First-principles data

monoclinic lithium metaborate, under 4 GPa by HSE06@PBE => calculated smallest direct gap 8.259 eV [measured: LiBO2 (P21/c) at ambient pressure: optical gap 7.56 eV (vacuum-UV transmission cutoff)]
monoclinic gallium sesquiselenide by GGA-PBE => shortest distance from Se to its first shell of neighbours 2.376 Å, longest distance from Se to its first shell of neighbours 2.509 Å
Sc₃C₂I (No. 164), at the lattice parameters of Y₃C₂I by GGA-PBE => hole mass (harmonic mean over directions) 0.391 m_e
WMo₃S₆Se₂ (No. 6), under uniaxial strain of +0.5% in the [010] direction by PBE+D3(BJ) (remark: doubtful) => mean electron mass 0.68 electron masses
1T-HfS2 (P-3m1), +1.12% shear strain between [1-100] and [11-20] by DFT-LDA => calculated smallest direct gap 1.543 eV
WPt (No. 51), biaxial ε∥ = -3%, (100) plane by r²SCAN => longest distance from Pt to its first shell of neighbours 2.776 Å, strain normal to the (100) plane 1.746 %
PtCu₂Al (No. 65) by EAM (force field) (remark: doubtful: it relaxed to a cell whose proportions differ from the given one's by over 8%) => lowest optical phonon at the zone centre (negative if imaginary) 70.12 cm⁻¹
MnFePtNi (No. 47), under uniaxial strain of +3% in the [001] direction by GGA-PBEsol => net moment 0.00 μB per atom
In2Te5 (I4/m) by DFT-LDA => mean electron mass 0.31 electron masses
LiC (No. 71), biaxial ε∥ = -0.75%, (100) plane by DFT-LDA => mean electron mass 0.54 electron masses
Ge₂HfN₄ (No. 6) by HSE06@PBE => calculated band gap 2.92 eV
cubic perovskite caesium magnesium fluoride by GGA-PBEsol => bulk modulus 72 GPa
TaZrN2 (P-6) by MACE-MPA-0 (machine-learned potential) (remark: without LO-TO splitting) => top optical phonon 527 cm⁻¹
LiNi3Cu3Sn (Amm2) by MACE-MPA-0 (machine-learned potential) => energy of formation -0.06 eV per atom
δ-titanium(III) nitride, +1.8% shear deformation between [110] and [001] by GGA-PBE => mean distance to the nearest neighbour 2.125 Å, shortest distance from N to its first shell of neighbours 2.125 Å, longest distance from N to its first shell of neighbours 2.125 Å
GdPt₂AgZn₂ (No. 44) by GGA-PBE => calculated band gap 0.00 eV
AuIn (No. 123) by MACE-MPA-0 (machine-learned potential) => volume 21.1 Å³ per atom
silicon(IV) oxide (SiO₂) (No. 141) by PW91 => calculated smallest direct gap 6.866 eV [measured: SiO2 (P42/mnm): optical gap 8.75 eV (single crystal, 290 K, optical absorption threshold)]
Ta2O5 (Cmmm), +2.4% biaxial strain in the (010) plane by PBE0@PBE => calculated band gap 4.42 eV [measured: unstrained Ta2O5 (phase not stated): band gap 3.9 eV]
PVO₄ (No. 88) by GGA-PBEsol (remark: doubtful) => calculated band gap 0.00 eV
CoPtCu (P3m1) by GGA-PBE => density of states within about 0.2 eV of the Fermi level 0.985 states/eV per atom, mean Fermi velocity 3.524 10⁵ m/s, spin polarisation near the Fermi level -63.74 %, largest spin moment on one atom 1.799 μB
MgZn3Te4 (Amm2), -0.75% biaxial strain in the (001) plane by r²SCAN => longest distance from Zn to its first shell of neighbours 2.680 Å, strain normal to the (001) plane 0.843 %
GeScSbSe2Te2 (I-4m2), +2.4% uniaxial strain along [001], other dimensions held by r²SCAN => energy relative to the unstrained cell 5.760 meV/atom, uniaxial stress, positive in tension 2.666 GPa
LuMnNi₄In₂ (No. 166), biaxial ε∥ = +0.8%, (0001) plane by PET-OMat-S (machine-learned potential) => energy relative to the unstrained cell 1.271 meV/atom, mean in-plane stress, positive in tension 1.669 GPa
Mn₂Co₃Pt₃ (No. 115) by RPBE (remark: doubtful: it includes the strain energy of another functional's geometry) => energy of formation -0.16 eV per atom
In₂GaAl₂P₅ (No. 160), under uniaxial strain of +2.4% in the [11̄00] direction by GGA-PBEsol (remark: doubtful) => static permittivity 12.5
Y₂Sc₅InN₈ (No. 123) by r²SCAN => volume 12.4 Å³ per atom
2H delafossite copper aluminum dioxide, -3.6% biaxial strain in (0001), no Poisson relaxation by r²SCAN => lowest optical phonon at the zone centre (negative if imaginary) 72.58 cm⁻¹
CoCrCl₆, ultrathin sheet, uniaxial ε = +1% along the shortest lattice translation by GGA-PBEsol => net moment 0.38 μB per atom
HfGeSi2O8 (P2/m) by GGA-PBEsol => energy of formation -2.62 eV per atom
NiFePBr, ultrathin sheet, -1.6% in-plane uniaxial strain perpendicular to the shortest lattice vector by r²SCAN => density of states within about 0.2 eV of the Fermi level 0.510 states/eV per atom, energy relative to the unstrained cell 1.690 meV/atom, uniaxial stress, positive in tension -1.090 N/m
Sr2HfTiO6 (C2/m) by MACE-MPA-0 (machine-learned potential) => lowest optical phonon at the zone centre (negative if imaginary) 55.65 cm⁻¹